First-principles data

Formula, Symmetry, System, Theory, Remark, Result, measured
Cu₂AlGaSe₄, "I-4, tetragonal", -, DFT-PBEsol, -, density 5.226 g/cc; mean nearest-neighbour distance 2.397 Å; unit cell dimension a 5.570 Å; c-axis length 11.05 Å; average bond length from Ga to its 4 closest atoms 2.432 Å; average bond length from Al to its 4 closest atoms 2.413 Å, -
Nowotny–Juza lithium zinc phosphide, -, -, PET-OMat-S+D3(BJ) (machine-learned potential), without LO-TO splitting, highest Γ-point phonon frequency 397 cm^-1, highest zone-centre phonon 363 cm⁻¹ (Raman scattering)
rock-salt YS, Fm-3m, -0.8% biaxial strain in the (001) plane, rev-vdW-DF2, -, DOS within ~0.2 eV of E_F 0.438 states/eV per atom; average v_F 8.970 10⁵ m/s; strain energy 2.287 meV/atom; mean in-plane stress σ_∥ (positive = tensile) -2.279 GPa, -
hexagonal close-packed rhenium, -, P = 5 GPa, PET-MAD-S 1.6 (machine-learned potential), -, cell volume per atom 14.4 A^3/atom, Re (P63/mmc) at ambient pressure: volume 14.71 Å³/atom (diffraction)
ZrInN₂, "P4/nmm, tetragonal", 2/2 superlattice, DFT (LDA), -, heat of formation -1.22 eV atom⁻¹, -
BeSO4, I-4, "+2.4% biaxial strain in the (001) plane, other dimensions held", PET-MAD-S 1.6 (machine-learned potential), -, strain energy 2.645 meV/atom; mean in-plane stress σ_∥ (positive = tensile) 1.454 GPa, -
TaVN, "P3m1, trigonal", -, AM05, -, heat of formation -1.07 eV atom⁻¹, -
face-centered cubic titanium, -, P = 12 GPa, DFT-PBE, -, cell volume per atom 15.8 A^3/atom, Ti (P63/mmc) at ambient pressure: volume 17.66 Å³/atom (diffraction)
alpha′-Ag₃In, "Pm-3m, cubic", P = 7.5 GPa, PET-OMAD-S (machine-learned potential), -, aggregate compressional wave velocity V_P 4.047 km s⁻¹; polycrystalline transverse sound velocity 1.667 km s⁻¹; elastic Debye temperature θ_D 220.2 K, -
cubic cadmium telluride, -, -, DFT-PBEsol, doubtful, average lattice thermal conductivity at 300 K 6.203 W m⁻¹ K⁻¹; mean κ_lat of the monoisotopic crystal at T = 300 K 6.354 W m⁻¹ K⁻¹, "thermal conductivity 0.06 W/(cm K) (298 K, approximate value)"
ordered K₁.₂₅Na₀.₇₅S, "P-43m, cubic", -, PET-OMAD-S (machine-learned potential), -, bulk modulus B_0 23 GPa, -
antiperovskite Ti3InC, Pm-3m, -, DFT-PBEsol, without LO-TO splitting, highest Γ-point phonon frequency 662 cm^-1, -
K2NiF4-type strontium orthotitanate, -, [001] axis strained uniaxially by -0.5%, PBE0, -, computed minimum vertical band gap 4.409 eV, -
ZB indium(III) phosphide, -, [111] axis strained uniaxially by -2.4%, HSE03, -, computed minimum vertical band gap 1.205 eV, unstrained InP (F-43m): band gap 1.35 eV (300 K)
HfTi₂N₃, "I4/mmm, tetragonal", -, DFT (r2SCAN), -, bulk modulus B_0 278 GPa, -
Ti3Sb, Pm-3n, -, DFT (LDA), -, DOS within ~0.2 eV of E_F 1.658 states/eV per atom, -